DFT results

We ran PBEsol+U on La2NiO4 [P42/ncm] and found that its ion-clamped dielectric constant is 5.33, its ε0 − ε∞ is 19.9, its refr. index is 2.31, its birefringence Δn is 0.072, its electronic zero-frequency reflectivity R(0) is 0.156 and its electronic polarizability αe is 13.3 Å³ per formula unit.
When LaZnSbO [P4/nmm] is calculated with HSE06, the ion-clamped dielectric constant is 9.65, the refr. index is 3.11, the birefringence Δn is 0.476, the electronic zero-frequency reflectivity R(0) is 0.263 and the electronic polarizability αe is 15.2 Å³ per formula unit.
When Sr2NCl [R-3m] is calculated with HSE06, the ion-clamped dielectric constant is 4.10, the refr. index is 2.02, the birefringence Δn is 0.081, the electronic zero-frequency reflectivity R(0) is 0.115 and the electronic polarizability αe is 11.2 Å³ per formula unit.
When LiTaF6 [R-3] is calculated with HSE06, the ion-clamped dielectric constant is 2.07, the refr. index is 1.44, the birefringence Δn is 0.001, the electronic zero-frequency reflectivity R(0) is 0.032 and the electronic polarizability αe is 6.66 Å³ per formula unit.
When Al4GeS7 [Pmn21] is calculated with r²SCAN, the ion-clamped dielectric constant is 4.64, the ε0 − ε∞ is 3.78, the refr. index is 2.15, the birefringence Δn is 0.086, the electronic zero-frequency reflectivity R(0) is 0.134 and the electronic polarizability αe is 37.5 Å³ per formula unit.
When Cs2WSe4 [Pnma] is calculated with HSE06, the ion-clamped dielectric constant is 4.31, the refr. index is 2.08, the birefringence Δn is 0.054, the electronic zero-frequency reflectivity R(0) is 0.122 and the electronic polarizability αe is 31.6 Å³ per formula unit.
We ran HSE06 on LaSe2F [P-1] and found that its ion-clamped dielectric constant is 5.62, its refr. index is 2.37, its birefringence Δn is 0.339, its electronic zero-frequency reflectivity R(0) is 0.165 and its electronic polarizability αe is 13.9 Å³ per formula unit.
We ran HSE06 on BaSeO4 [Pnma] and found that its ion-clamped dielectric constant is 2.83, its refr. index is 1.68, its birefringence Δn is 0.021, its electronic zero-frequency reflectivity R(0) is 0.065 and its electronic polarizability αe is 8.61 Å³ per formula unit.
We ran r2SCAN and r2SCAN+rVV10 on SrMg2As2 [P-3m1] and found that its ion-clamped dielectric constant is 7.44, its ε0 − ε∞ is 5.54, its refr. index is 2.73, its birefringence Δn is 0.026, its electronic zero-frequency reflectivity R(0) is 0.215 and its electronic polarizability αe is 20.2 Å³ per formula unit.
When SrIrTeO6 [P312] is calculated with HSE06, the ion-clamped dielectric constant is 4.01, the refr. index is 2.00, the birefringence Δn is 0.411, the electronic zero-frequency reflectivity R(0) is 0.111 and the electronic polarizability αe is 15.3 Å³ per formula unit.
We ran r2SCAN and r2SCAN+rVV10 on GeBr2F10 [P2_1/c] and found that its ion-clamped dielectric constant is 2.45, its ε0 − ε∞ is 3.11, its refr. index is 1.56, its birefringence Δn is 0.159, its electronic zero-frequency reflectivity R(0) is 0.048 and its electronic polarizability αe is 14.4 Å³ per formula unit.
When CrV(PO4)2F2 [P-1] is calculated with HSE06, the ion-clamped dielectric constant is 4.10, the refr. index is 2.02, the birefringence Δn is 0.450, the electronic zero-frequency reflectivity R(0) is 0.115 and the electronic polarizability αe is 19.8 Å³ per formula unit.
When Sr2Co3O8 [P-1] is calculated with HSE06, the ion-clamped dielectric constant is 5.83, the refr. index is 2.41, the birefringence Δn is 0.656, the electronic zero-frequency reflectivity R(0) is 0.172 and the electronic polarizability αe is 23.0 Å³ per formula unit.
When MgPd2F8 [C2/m] is calculated with r2SCAN and HSE06, the ion-clamped dielectric constant is 3.18, the ε0 − ε∞ is 3.02, the refr. index is 1.78, the birefringence Δn is 0.279, the electronic zero-frequency reflectivity R(0) is 0.079 and the electronic polarizability αe is 13.6 Å³ per formula unit.
We ran r2SCAN and r2SCAN+rVV10 on Cs2Tb6N2Te7 [C2/m] and found that its ion-clamped dielectric constant is 6.50, its ε0 − ε∞ is 8.50, its refr. index is 2.55, its birefringence Δn is 0.298, its electronic zero-frequency reflectivity R(0) is 0.191 and its electronic polarizability αe is 85.8 Å³ per formula unit.
We ran r²SCAN on LaBiO3 [Pnma] and found that its ion-clamped dielectric constant is 4.86, its ε0 − ε∞ is 22.7, its refr. index is 2.20, its birefringence Δn is 0.070, its electronic zero-frequency reflectivity R(0) is 0.141 and its electronic polarizability αe is 11.6 Å³ per formula unit.
When TlFeI3 [Pnma] is calculated with HSE06, the ion-clamped dielectric constant is 5.63, the refr. index is 2.37, the birefringence Δn is 0.037, the electronic zero-frequency reflectivity R(0) is 0.166 and the electronic polarizability αe is 24.4 Å³ per formula unit.
We ran HSE06 on Ba3LaRuIrO9 [P6_3mc] and found that its ion-clamped dielectric constant is 5.40, its refr. index is 2.32, its birefringence Δn is 0.294, its electronic zero-frequency reflectivity R(0) is 0.159 and its electronic polarizability αe is 32.8 Å³ per formula unit.
We ran r2SCAN+U and HSE06 on Sr3Ti2VO9 [C2/m] and found that its ion-clamped dielectric constant is 5.25, its refr. index is 2.29, its birefringence Δn is 0.034, its electronic zero-frequency reflectivity R(0) is 0.154, its electronic polarizability αe is 24.8 Å³ per formula unit and its highest polar LO phonon frequency is 836 1/cm.
We ran HSE06 on NiFeTeO6 [P4_2nm] and found that its ion-clamped dielectric constant is 6.90, its refr. index is 2.63, its birefringence Δn is 0.647, its electronic zero-frequency reflectivity R(0) is 0.201 and its electronic polarizability αe is 15.0 Å³ per formula unit.
We ran r2SCAN+U and HSE06 on PrMnGeO5 [P-1] and found that its ion-clamped dielectric constant is 4.09, its ε0 − ε∞ is 8.55, its refr. index is 2.02, its birefringence Δn is 0.186, its electronic zero-frequency reflectivity R(0) is 0.114 and its electronic polarizability αe is 12.2 Å³ per formula unit.
We ran r2SCAN and PBEsol+U on 12R-Ba4ZrRu3O12 and found that its ion-clamped dielectric constant is 9.68, its refr. index is 3.11, its birefringence Δn is 1.266, its electronic zero-frequency reflectivity R(0) is 0.264 and its electronic polarizability αe is 49.9 Å³ per formula unit.
When Cu2Mn3O8 [C2/m] is calculated with HSE06, the ion-clamped dielectric constant is 6.27, the refr. index is 2.50, the birefringence Δn is 0.400, the electronic zero-frequency reflectivity R(0) is 0.184 and the electronic polarizability αe is 19.9 Å³ per formula unit.
When La2Mn2O3Se2 [I4/mmm] is calculated with r2SCAN and PBEsol+U, the ion-clamped dielectric constant is 6.86, the ε0 − ε∞ is 20.6, the refr. index is 2.62, the birefringence Δn is 0.101, the electronic zero-frequency reflectivity R(0) is 0.200 and the electronic polarizability αe is 25.5 Å³ per formula unit.
When Co(SCN)2 [C2/m] is calculated with r2SCAN+rVV10 and PBEsol+U, the ion-clamped dielectric constant is 6.04, the ε0 − ε∞ is 0.82, the refr. index is 2.46, the birefringence Δn is 1.026, the electronic zero-frequency reflectivity R(0) is 0.178 and the electronic polarizability αe is 15.7 Å³ per formula unit.
When La2MgFeO6 [C2/m] is calculated with HSE06, the ion-clamped dielectric constant is 5.13, the refr. index is 2.26, the birefringence Δn is 0.222, the electronic zero-frequency reflectivity R(0) is 0.150 and the electronic polarizability αe is 16.5 Å³ per formula unit.
We ran HSE06 on vacancy-ordered double perovskite Rb2SnBr6 [Fm-3m] and found that its ion-clamped dielectric constant is 3.30, its refr. index is 1.82, its birefringence Δn is 0.000, its electronic zero-frequency reflectivity R(0) is 0.084 and its electronic polarizability αe is 30.7 Å³ per formula unit.
When MgHgS2 [Pmc2_1] is calculated with r²SCAN, the ion-clamped dielectric constant is 5.49, the ε0 − ε∞ is 5.86, the refr. index is 2.34, the birefringence Δn is 0.063, the electronic zero-frequency reflectivity R(0) is 0.161 and the electronic polarizability αe is 13.9 Å³ per formula unit.
When β-BiFeO3 [Pnma] is calculated with HSE06, the ion-clamped dielectric constant is 6.99, the refr. index is 2.64, the birefringence Δn is 0.042, the electronic zero-frequency reflectivity R(0) is 0.203 and the electronic polarizability αe is 9.56 Å³ per formula unit. In experiments on BiFeO3 (rhombohedral perovskite, R3c), the refractive index is 2.6 (at 445 nm, 298 K, approximate peak value, sol-gel film on Si, trace Bi2Fe4O9, spectroscopic ellipsometry). In experiments on BiFeO3 (R3c), the size of the birefringence is 0.34 (at 550 nm, optically negative, 297 K, retardation measured on an oblique cut).
We ran r2SCAN and r2SCAN+rVV10 on YCl3 [C2/m] and found that its ion-clamped dielectric constant is 2.83, its ε0 − ε∞ is 2.59, its refr. index is 1.68, its birefringence Δn is 0.081, its electronic zero-frequency reflectivity R(0) is 0.065 and its electronic polarizability αe is 10.8 Å³ per formula unit.
When MgCr2Ge4O12 [C2] is calculated with r2SCAN+U and HSE06, the ion-clamped dielectric constant is 3.44, the ε0 − ε∞ is 5.30, the refr. index is 1.85, the birefringence Δn is 0.014, the electronic zero-frequency reflectivity R(0) is 0.090 and the electronic polarizability αe is 23.9 Å³ per formula unit.
We ran r2SCAN and r2SCAN+rVV10 on sulvanite Cu3NbTe4 [P-43m] and found that its ion-clamped dielectric constant is 9.43, its ε0 − ε∞ is 0.36, its refr. index is 3.07, its birefringence Δn is 0.000, its electronic zero-frequency reflectivity R(0) is 0.259 and its electronic polarizability αe is 36.3 Å³ per formula unit.